r²SCAN+rVV10 run on orthorhombic TiRu₂O₇ (Pnma) finished: volume = 11 Å³ per atom
DFT (r2SCAN) run on hexagonal W₂Be₂C₃ (P6₃/mmc) finished: volume = 9 Å³ per atom
DFT (r2SCAN) run on cubic V₈Ru₁₆ZnGe₇ (Fm-3m) finished: volume = 13 Å³ per atom
DFT (r2SCAN) run on hexagonal LiReO₄ (P6₃mc) finished: volume = 25 Å³ per atom; vs lab value: LiReO4 (P-1): volume 14.47 Å³/atom (diffraction)
r²SCAN+rVV10 run on trigonal YMg₃AsP₂ (P-3m1) finished: volume = 23 Å³ per atom
DFT (r2SCAN) run on florenskyite (TiFeP) finished: volume = 13 Å³ per atom
r²SCAN+rVV10 run on trigonal Zr₆CO₈Se₂ (P-3m1) finished: volume = 14 Å³ per atom
r²SCAN+rVV10 run on AgIO3 (Pbca) finished: volume = 15 Å³ per atom; vs lab value: AgIO3 (Pca21): volume 15.94 Å³/atom (diffraction)
DFT (r2SCAN) run on monoclinic HfZr₄C₄ (C2/m) finished: volume = 14 Å³ per atom
DFT (r2SCAN) run on orthorhombic SrCd₂O₃ (Immm) finished: volume = 14 Å³ per atom
r²SCAN+rVV10 run on monoclinic Zn₂Sn₂As₃P (Pc) finished: volume = 24 Å³ per atom
DFT (r2SCAN) run on orthorhombic RhVO₄ (Cmcm) finished: volume = 12 Å³ per atom
DFT (r2SCAN) run on tetragonal Nb₂CoPd₉ (I4/mmm) finished: volume = 15 Å³ per atom
r²SCAN+rVV10 run on triclinic HfZrSnO₆ (P-1) finished: volume = 12 Å³ per atom
DFT (r2SCAN) run on tetragonal ordered Mg₀.₂₅Cd₀.₇₅S (I-42m) finished: volume = 25 Å³ per atom
r²SCAN+rVV10 run on orthorhombic Fe₂CH₄S₃ (Cmcm) finished: volume = 15 Å³ per atom
DFT (r2SCAN) run on ZnAl2S4 (Cc) finished: volume = 25 Å³ per atom; vs lab value: ZnAl2S4 (Fd-3m): volume 17.88 Å³/atom (diffraction)
r²SCAN+rVV10 run on monoclinic Y₄FeAs₄O (P2₁/m) finished: volume = 22 Å³ per atom
DFT (r2SCAN) run on tetragonal LiMnOs₃ (P4/nmm) finished: volume = 15 Å³ per atom
r²SCAN+rVV10 run on LaY2P3 (P63/mmc) finished: volume = 24 Å³ per atom
DFT (r2SCAN) run on CuCoSe2 (P-42m) finished: volume = 20 Å³ per atom
DFT (r2SCAN) run on monoclinic CaSnNbN₃ (Cc), NM calculation finished: volume = 19 Å³ per atom
DFT (r2SCAN) run on hexagonal ZnO (P6₂22) finished: volume = 11 Å³ per atom; vs lab value: ZnO (P63mc): volume 11.80 Å³/atom (diffraction)
DFT (r2SCAN) run on Li5BeMn2N3S (Pc) finished: volume = 11 Å³ per atom
DFT (r2SCAN) run on orthorhombic SrAuSnF₇ (Pmmm) finished: volume = 20 Å³ per atom
DFT (r2SCAN) run on Ge-III finished: volume = 21 Å³ per atom; vs lab value: volume 20.45 Å³/atom (diffraction)
DFT (r2SCAN) run on Ir2SiO6 (P4222) finished: volume = 11 Å³ per atom
r²SCAN+rVV10 run on ScZr2NbFe8 (P-4m2) finished: volume = 14 Å³ per atom
DFT (r2SCAN) run on triclinic BaCu₃PSe₅ (P1) finished: volume = 24 Å³ per atom
DFT (r2SCAN) run on monoclinic Ir₂Si₃ (C2/c) finished: volume = 15 Å³ per atom
DFT (r2SCAN) run on cubic Ti₂NbTc (Fm-3m) finished: volume = 16 Å³ per atom
r²SCAN+rVV10 run on triclinic Au₄(Se₂)₂(S₂O₆)Se₂ (P-1) finished: volume = 21 Å³ per atom